## cubic Sc3Se3S (I4132, No. 214)
r²SCAN results
formation energy: -2.00 eV/atom

## PON (I41/a)
a learned potential, Reuss's bound at 300 K, on a structure that the potential relaxed and DFT didn't results
Reuss bulk modulus at 300 K by a learned potential: 14.4 GPa
experiment: PON (alloy, I-42d): bulk modulus 71 GPa (X-ray diffraction in a diamond anvil cell to 48 GPa)

## orthorhombic Cu2CdSiS4 (Pmn21, No. 31), (120)-oriented surface
r²SCAN results
surface energy: 0.31 J/m2

## tetragonal LaAcAl2O6 (lanthanum actinium aluminum oxide) (P4/mmm, No. 123), (111)-oriented surface
r²SCAN results
surface energy: 1.76 J/m2

## La2FeInO6 (C2/m)
r2SCAN+U, at 0 K, by one route results
spontaneous polarisation: 0 μC/cm²

## Mg2Ge5N8 (P21/m)
HSE06 results
theoretical least direct gap: 3.26 eV
theoretical band gap with spin-orbit coupling: 3.26 eV

## trigonal BaZn2As2 (barium zinc arsenide) (P-3m1, No. 164), temperature: 300
derived from AMSET without the carriers' screening of phonons (r2SCAN's bands fitted to HSE06's, with spin-orbit coupling), and from the phonons' Boltzmann equation (r2SCAN) results
peak figure of merit with electrons at 600 K for the lattice scaled from 300 K: 0.47

## hexagonal beryllium telluride (P63mc, No. 186)
Boltzmann equation in r2SCAN results
share of the lattice thermal conductivity that is tunnelling between modes at 300 K by the Boltzmann equation in r2SCAN: 0.26 %
ratio of the best direction's lattice thermal conductivity to the worst's at 300 K by the Boltzmann equation in r2SCAN: 1.59
lattice thermal conductivity in its worst direction at 300 K by the Boltzmann equation in r2SCAN: 37.00 W/(m K)
mean width of the phonons, as a share of their frequency, at 300 K by the Boltzmann equation in r2SCAN: 0.23 %
mean lattice thermal conductivity in r2SCAN at 300 K: 51.6 W/(m K)

## orthorhombic Pt2HfO6 (platinum hafnium oxide) (Pnnm, No. 58)
r²SCAN results
volume: 11.4 Å³/atom

## Y4Cr2NbSbO14 (P2221)
r2SCAN+U results
remark: the magnetic order is undecided
largest atomic moment: 2.45 μB
magnetisation: 0.26 T
lead of parallel spins over the best other order: -1 meV per magnetic atom

## monoclinic KCaMoReO8 (P2/c, No. 13), temperature: 300
Boltzmann equation in the hybrid HSE06 results
mean lattice thermal conductivity in HSE06 at 300 K: 0.92 W/(m K)
lattice thermal conductivity in its worst direction at 300 K by the Boltzmann equation in HSE06: 0.60 W/(m K)
ratio of the best direction's lattice thermal conductivity to the worst's at 300 K by the Boltzmann equation in HSE06: 2.00
mean width of the phonons, as a share of their frequency, at 300 K by the Boltzmann equation in HSE06: 5.65 %
share of the lattice thermal conductivity that is tunnelling between modes at 300 K by the Boltzmann equation in HSE06: 35.04 %

## hexagonal Ta2AsTe (P-6m2, No. 187)
r²SCAN results
shear modulus: 89 GPa
Young's modulus: 224 GPa